Calculated properties

We ran DFT-LDA on TaPt2SSe5 [P3m1] (under 3 GPa pressure) and found that its electronic DOS in a window of about ±0.2 eV centered on the Fermi energy is 0.334 states/eV per atom.
We ran DFT-LDA on CaRh3InGe [P-6m2] and found that its electronic DOS in a window of about ±0.2 eV centered on the Fermi energy is 0.579 states/eV per atom.
When Ga3Pt2 [P-3m1] is calculated with DFT-LDA, the electronic DOS in a window of about ±0.2 eV centered on the Fermi energy is 0.230 states/eV per atom.
We ran N12 on ScPdSi [P6_3/mmc] (in the LaPdSi lattice) and found that its electronic DOS in a window of about ±0.2 eV centered on the Fermi energy is 0.890 states/eV per atom.
We ran GGA-PBEsol on B20 MnSi [P213] and found that its electronic DOS in a window of about ±0.2 eV centered on the Fermi energy is 0.681 states/eV per atom, its DOS spin polarization near E_F is -36.33 % and its maximum local spin moment is 0.947 μ_B. Experiment gives it an ordered moment of 0.4 μB (cubic B20, for Mn, 0 K).
We ran HISS on ZrTa3Nb4 [P4/mmm] and found that its electronic DOS in a window of about ±0.2 eV centered on the Fermi energy is 1.200 states/eV per atom.
When MgAuSb [F-43m] (on the lattice of MgPtSb) is calculated with WC, the electronic DOS in a window of about ±0.2 eV centered on the Fermi energy is 0.163 states/eV per atom and the mean carrier speed at the Fermi energy is 6.744 10⁵ m/s.
When MgTaCu2 [Fm-3m] is calculated with HSE, the electronic DOS in a window of about ±0.2 eV centered on the Fermi energy is 0.391 states/eV per atom and the mean carrier speed at the Fermi energy is 6.119 10⁵ m/s.
We ran HSE on MnAgZnIn [P4mm] (remark: doubtful) and found that its electronic DOS in a window of about ±0.2 eV centered on the Fermi energy is 0.272 states/eV per atom.
We ran r2SCAN+rVV10+SOC on SnWS4 [P2/m] and found that its electronic DOS in a window of about ±0.2 eV centered on the Fermi energy is 0.252 states/eV per atom.
We ran PBEsol+SOC on Pt4GeSi [P4/mmm] and found that its electronic DOS in a window of about ±0.2 eV centered on the Fermi energy is 0.283 states/eV per atom.
We ran r²SCAN on titanium diselenide [P6_3mc] (under biaxial strain of +1.6% in the (0001) plane, other dimensions fixed) and found that its electronic DOS in a window of about ±0.2 eV centered on the Fermi energy is 0.239 states/eV per atom.
We ran AM05 on CaAg [Cmcm] and found that its electronic DOS in a window of about ±0.2 eV centered on the Fermi energy is 0.551 states/eV per atom and its mean carrier speed at the Fermi energy is 5.444 10⁵ m/s.
We ran GGA-PBEsol on Ga2PN [P3m1] and found that its electronic DOS in a window of about ±0.2 eV centered on the Fermi energy is 0.088 states/eV per atom.
We ran HISS on AuNiP [P4/nmm] and found that its electronic DOS in a window of about ±0.2 eV centered on the Fermi energy is 0.537 states/eV per atom.
We ran r²SCAN on ditungsten boride [I4/mcm] (biaxial ε_∥ = -1.5%, (110) plane) and found that its electronic DOS in a window of about ±0.2 eV centered on the Fermi energy is 0.526 states/eV per atom, its energy difference ΔE with respect to the unstrained lattice is 11.31 meV per atom and its mean biaxial stress (tension positive) is -10.37 GPa.